First-principles data

| Compound | Space group | Functional | Remark | Volume [Å³ per atom] | lab value |
|---|---|---|---|---|---|
| PbSnTeS | Pmmm | DFT-PBEsol | - | 28.7 | - |
| RbBrF2 | R-3m | PET-MAD-S 1.6 (machine-learned potential) | - | 27.0 | - |
| Y₂Pd₆B | No. 166 | DFT (LDA) | - | 15.3 | - |
| Rb2NaLaF6 | I4/m | PET-MAD-S 1.6 (machine-learned potential) | - | 18.6 | - |
| LiInSe₂ (lithium indium diselenide) | No. 141 | HISS | - | 21.7 | - |
| CuAsSe | No. 62 | PET-OMAD-S (machine-learned potential) | - | 21.1 | CuAsSe (Pbcn): volume 21.29 Å³/atom (diffraction) |
| Hf₂WAlGa₂ | No. 12 | DFT-PBEsol | - | 16.9 | - |
| SnGe₅Se₃S₃ | No. 8 | DFT-PBEsol | - | 21.1 | - |
| Cu3AgO4 | Fmmm | DFT-PBEsol | - | 11.5 | - |
| TiGeO₄ | No. 65 | DFT-r2SCAN | - | 9.9 | - |
| Ti₄Al | No. 74 | MACE-MPA-0 (machine-learned potential) | - | 16.5 | - |
| ZrGa2Al3 | C2/c | r2SCAN+SOC | - | 16.9 | - |
| Pt₃Ag₅ | No. 65 | EAM (force field) | - | 15.6 | - |
| ScAgTe₂ | No. 10 | DFT-r2SCAN | - | 29.2 | - |
| Li₃AsSSe₃ | No. 8 | PET-OMAD-S (machine-learned potential) | - | 22.5 | - |
| TaTi₂Mo₅ | No. 131 | MACE-MPA-0 (machine-learned potential) | - | 16.1 | - |
| Ag3AuO6 | P1 | SevenNet-l3i5 (machine-learned potential) | - | 13.6 | - |
| Ce₂GdMn₆Si₆ | No. 69 | SevenNet-0 (machine-learned potential) | - | 16.1 | - |
| Pd₄Au₅ | No. 71 | DFT-PBEsol | - | 15.9 | - |
| MgBeCdSe₃ | No. 9 | DFT-HSE06 | - | 23.5 | - |
| Rb2SrZn2SeS3 | Cm | MACE-MPA-0 (machine-learned potential) | - | 28.3 | - |
| Ca₄GeS₅ | No. 79 | DFT (LDA) | - | 21.2 | - |
| Cr₂Co₅Ir | No. 139 | DFT-r2SCAN | - | 11.8 | - |
| Pd₄CuSn | No. 12 | DFT-PBEsol | - | 14.9 | - |
| Ga2Al2BP5 | Cm | GFN1-xTB (tight binding) | - | 19.8 | - |
| ScPdGa | No. 189 | PET-OMat-S (machine-learned potential) | - | 17.6 | - |
| Mg5Pd | P4/mmm | DFT-PBEsol | - | 20.1 | - |
| Sr₅N₂SeS | No. 8 | SG4 | - | 25.2 | - |
| MoPt4 | I4/mmm | PET-OMAD-S (machine-learned potential) | - | 15.0 | - |
| BaMg₂Bi₂ | No. 139 | PET-OMAD-S (machine-learned potential) | - | 31.5 | BaMg2Bi2 (P-3m1): volume 33.63 Å³/atom (diffraction) |
| Ba₂LuScAu₂Te₆ | No. 12 | DFT-PBEsol | - | 29.5 | - |
| La₃Mn₂N₅ | No. 71 | DFT-PBEsol | not the ground state | 13.8 | - |